First-principles data

hexagonal MoTaS$_2$Se$_2$ (P-6m2), +0.8% (0001) biaxial strain by rVV10 => density of states within about 0.2 eV of the Fermi level 0.478 states/eV per atom
monoclinic RuCo$_2$Pt$_4$Ni (P2/m) by r2SCAN => density of states within about 0.2 eV of the Fermi level 0.858 states/eV per atom, spin polarisation near the Fermi level -32.17 %, largest spin moment on one atom 2.169 μB
tetragonal CoPd$_2$Zn (P4mm), +1.5% (001) biaxial strain by LDA => density of states within about 0.2 eV of the Fermi level 0.853 states/eV per atom, mean Fermi velocity 2.870 10⁵ m/s, spin polarisation near the Fermi level -58.00 %, largest spin moment on one atom 1.506 μB, magnetocrystalline anisotropy (positive for an easy axis) 0.108 meV/atom, magnetocrystalline anisotropy per volume (positive for an easy axis) 1.349 MJ/m³
hexagonal Zr$_3$Ti$_3$Pb$_2$ (P-6m2) by r2SCAN-L => density of states within about 0.2 eV of the Fermi level 1.078 states/eV per atom
orthorhombic Pd$_4$AuCuSn$_2$ (Pmmm) by HSE06 => density of states within about 0.2 eV of the Fermi level 0.431 states/eV per atom
monoclinic HFeOSe (Pm), biaxially strained by -3% in the (010) plane, cell otherwise fixed by PBEsol => density of states within about 0.2 eV of the Fermi level 0.460 states/eV per atom, largest spin moment on one atom 2.623 μB, energy relative to the unstrained cell 6.742 meV/atom, mean in-plane stress, positive in tension -2.913 GPa
monoclinic PtPdGeSi (Pm), -1% [001] uniaxial strain by r2SCAN => density of states within about 0.2 eV of the Fermi level 0.240 states/eV per atom, energy relative to the unstrained cell 0.673 meV/atom, uniaxial stress, positive in tension -1.528 GPa
tetragonal Ba$_2$Au$_3$Pb$_4$As (P-4m2), lattice fixed to that of Ba$_2$Au$_3$Sn$_4$As by vdW-DF-cx => density of states within about 0.2 eV of the Fermi level 0.398 states/eV per atom
rhombohedral Al$_4$BN$_4$As (R3m) by HSE06 => density of states within about 0.2 eV of the Fermi level 0.082 states/eV per atom
face-centered cubic Li by PBEsol => density of states within about 0.2 eV of the Fermi level 0.498 states/eV per atom, mean Fermi velocity 7.922 10⁵ m/s, shear modulus (Hill average) 5.72 GPa, Young's modulus (Hill average) 15.09 GPa, energy relative to the bcc structure -3.49 meV/atom, Poisson's ratio (Hill average) 0.320 [measured: Li (Im-3m): shear modulus = 4 GPa (298 K, Hill average of elastic constants measured by nanoindentation), Young's modulus = 11.47 GPa; Li (bcc, Im-3m): Poisson's ratio = 0.36 (298 K)]
cubic MgZrPdCd (F-43m) by MS-B86bl => density of states within about 0.2 eV of the Fermi level 0.511 states/eV per atom, mean Fermi velocity 4.390 10⁵ m/s
rhombohedral MnTiH$_6$ (R-3m) by r2SCAN => density of states within about 0.2 eV of the Fermi level 0.272 states/eV per atom, spin polarisation near the Fermi level 18.12 %, largest spin moment on one atom 2.864 μB
NiAg5In4 (C2/m), +1.2% biaxial strain in the (001) plane by optB88-vdW => density of states within about 0.2 eV of the Fermi level 0.445 states/eV per atom
Hf2Si (I4/mcm) by PBEsol => density of states within about 0.2 eV of the Fermi level 0.410 states/eV per atom
tetragonal Y$_2$BiS$_2$ (I4/mmm) by PBEsol => density of states within about 0.2 eV of the Fermi level 0.447 states/eV per atom
Pd2GeSe6 (C2/m) by LDA => density of states within about 0.2 eV of the Fermi level 0.276 states/eV per atom